First-principles data

WC predicts that the aluminum gallium selenide AlGaSe3 in Pmm2, no. 25 (1/1 superlattice) has a computed energy band gap of 0.80 eV.
r2SCAN+rVV10 gives the titanium cobalt boride TiCoB3 in Cmcm, no. 63 a computed energy band gap of 0.00 eV.
HSE predicts that MgCdTeSe in P4mm, no. 99 (4/4 superlattice) has a computed energy band gap of 0.00 eV.
HSE gives Ti2Ir2SiGe in Pmn21, no. 31 a computed energy band gap of 0.00 eV.
GGA-PBEsol predicts that the Rh-Pt compound Rh3Pt in I4/mmm, no. 139 has a computed energy band gap of 0.00 eV.
HSE12s predicts that the lutetium tantalum sulfide LuTaS4 in P2/m, no. 10 has a computed energy band gap of 0.88 eV.
GGA-PBEsol predicts that the Ag-Cu-Au-In compound AgCu3Au3In in P-6m2, no. 187 (3/3 superlattice) has a computed energy band gap of 0.00 eV.
HSE12s gives rock-salt InSe in Fm-3m a computed energy band gap of 0.00 eV. Experimentally, InSe (phase not stated) has a band gap of 1.27 eV (single crystal, n-type, long-wavelength photoresponse cut-off, photocurrent spectrum cut-off).
HISS gives Fe3CuBi2Sb2Te4 in P1 (2 + 2 superlattice) (remark: not the ground state) a computed energy band gap of 0.00 eV.
HSE gives the Ir-Sn compound IrSn4 in Ccce, no. 68 a computed energy band gap of 0.00 eV. Experiment gives IrSn4 (I41/acd) a band gap of 0 eV (a metal, no gap).
GGA-PBEsol predicts that the Nb-Ni compound NbNi2 in Immm, no. 71 has a computed energy band gap of 0.00 eV.
HSE gives anatase-type ZrO2 in I41/amd, no. 141 a computed energy band gap of 5.59 eV. Experimentally, ZrO2 (phase not stated) has a band gap of 5.8 eV.